Calculated properties

LAK gives tetragonal magnesia (P4₂/mnm) (uniaxially strained by -1% along [001]) a V/N of 12.4 Å^3/atom. In experiments on unstrained MgO (Fm-3m), the volume is 9.35 Å³/atom (300 K, diffraction).